hybrid DFT (HSE06) gives orthorhombic cesium lutetium fluoride CsLu2F7 (space group Cmmm) a theoretical electronic band gap of 8.81 eV.
r2SCAN+rVV10 predicts that monoclinic CaLu2Po4 (space group P2/m) has an electron density-of-states effective mass of 0.55 m₀, an effective electron mass m_n* in the direction of lowest mass of 0.22 m₀, an electron effective mass in the heaviest direction of 2.59 m₀, an energy separation to the next conduction band at the CBM of 1.35 eV, a DOS effective mass m_d* for holes of 0.48 m₀ and a minimum eigenvalue of the hole effective-mass tensor of 0.26 m₀.
DFT (r2SCAN) predicts that La2MgGeO6 (space group Fm-3m) has an electron density-of-states effective mass of 1.02 m₀, an effective electron mass m_n* in the direction of lowest mass of 0.66 m₀, an electron effective mass in the heaviest direction of 0.66 m₀, an energy separation to the next conduction band at the CBM of 0.00 eV, a DOS effective mass m_d* for holes of 7.13 m₀ and a minimum eigenvalue of the hole effective-mass tensor of 1.72 m₀.
r2SCAN+rVV10, averaged at 300 K gives rhombohedral Mg5SiSb2 (space group R-3m) a ⟨m_h*⟩ of 0.31 m₀.
DFT (r2SCAN) predicts that antiperovskite Sc3InN (space group Pm-3m) has an electrical resistivity due to phonon scattering at 300 K in the direction of highest conductivity, calculated with r²SCAN of 21.50 μΩ·cm, a resistivity ratio of the least conductive to the most conductive direction at the r2SCAN level of 1, a phonon contribution to the electrical resistivity at 77 K (Ziman formula) of 1.61 μΩ·cm, a phonon-limited temperature coefficient of resistivity α (r2SCAN, 300 K) of 0.423 % per K, a r2SCAN Drude scattering time τ at 300 K of 25.8 fs and a Drude plasma frequency calculated with r2SCAN of 2.97 eV.
DD-r2SCANH with spin-orbit coupling gives orthorhombic barium strontium calcium oxide Ba3Sr2CaO6 (space group Pmm2) a DD-r2SCANH minimum direct gap minus fundamental gap of 0.00 eV.
hybrid DFT (HSE06) predicts that Ga2Se3 (space group C222) has a volume per atom of 24.9 Å³ per atom. When Ga2Se3 (Cc) is measured, the volume is 24.56 Å³/atom (diffraction).
phonons alone in r2SCAN, at 300 K gives ThIrGa (space group P-62m) an electronic mean free path ℓ at T = 300 K calculated with r²SCAN of 4.0 nm.